Formation energy: theory against experiment

AuF3 (P6122)
- calculated, r²SCAN+rVV10: -1.153 eV/atom
- lab: -363.6 kJ/mol, or -0.9421 eV/atom (formation enthalpy, single crystal, 298 K)
- lab: -86.9 kcal/mol, or -0.942 eV/atom (formation enthalpy, single crystal, 298 K)
- lab: -348 kJ/mol, or -0.902 eV/atom (formation enthalpy, 298 K)
- lab: -360 kJ/mol, or -0.933 eV/atom (formation enthalpy, 298 K)

Ag3Sb (Pmmn)
- calculated, DFT (LDA): 0.038 eV/atom
- calculated, DFT-PBEsol: 0.015 eV/atom
- calculated, hybrid DFT (HSE06): -0.016 eV/atom
- calculated, DFT-PBE: 0.027 eV/atom
- calculated, DFT (r2SCAN): 0.044 eV/atom
- lab: 1.13 kJ/mol, or 0.002928 eV/atom (formation enthalpy, powder, EMF of galvanic cells)
- lab: -0.5199 kJ/mol, or -0.001347 eV/atom (formation enthalpy, powder)
- lab: 0.841 kJ/mol, or 0.00218 eV per atom (formation enthalpy, extrapolated from 350–500 K, at 298 K, by a solid-state galvanic cell)

PtBr3 (R-3)
- calculated, r²SCAN+rVV10: -0.322 eV/atom
- lab: -120.9 kJ/mol, or -0.3133 eV/atom (formation enthalpy, 298 K)

rock-salt KCl (Fm-3m)
- calculated, DFT-PBE: -1.999 eV/atom
- calculated, DFT (LDA): -2.142 eV/atom
- calculated, DFT-PBEsol: -2.001 eV/atom
- calculated, PBE0: -2.097 eV/atom
- calculated, DFT (r2SCAN): -2.238 eV/atom
- lab: -436 kJ/mol, or -2.26 eV/atom (formation enthalpy, NaCl type)
- lab: -436.5 kJ/mol, or -2.262 eV/atom (formation enthalpy, 298 K)
- lab: -106 kcal/mol, or -2.3 eV/atom (formation enthalpy)
- lab: -436.7 kJ/mol, or -2.263 eV/atom (formation enthalpy, 298 K, Kubaschewski thermochemical tables)

NaH3SO5 (Cc)
- calculated, a learned potential, on a structure that the potential relaxed and DFT didn't, by a learned potential, on a structure that it relaxed and DFT didn't: -1.545 eV/atom
- lab: -1421.7 kJ/mol, or -1.4735 eV/atom (formation enthalpy, 298.15 K)

SnBr2 (Pnma)
- calculated, rev-vdW-DF2: -1.03 eV/atom
- calculated, vdW-DF-cx: -0.769 eV/atom
- calculated, optB86b-vdW: -0.797 eV/atom
- calculated, r²SCAN+rVV10: -0.832 eV/atom
- lab: -268 kJ/mol, or -0.926 eV/atom (formation enthalpy, orthorhombic)
- lab: -63.6 kcal/mol, or -0.919 eV/atom (formation enthalpy, single crystal, 298 K)
- lab: -62.14 kcal/mol, or -0.8982 eV/atom (formation enthalpy, 298 K)

CrB-type YSi
- calculated, PBE0: -0.906 eV/atom
- calculated, HSE06+D3: -1.031 eV/atom
- calculated, DFT (LDA): -0.939 eV/atom
- calculated, MACE-MPA-0 (a learned potential that was trained on PBE), at its own relaxed structure and not DFT's: -0.853 eV/atom
- calculated, DFT-PBE: -0.862 eV/atom
- lab: -135 kJ/mol, or -0.698 eV/atom (formation enthalpy, 298 K)

Th7Ru3 (P63mc)
- calculated, DFT (r2SCAN): -0.42 eV/atom
- calculated, DFT (LDA): -0.36 eV/atom
- lab: -505.4 kJ/mol, or -0.5238 eV/atom (formation enthalpy, hexagonal, 298 K)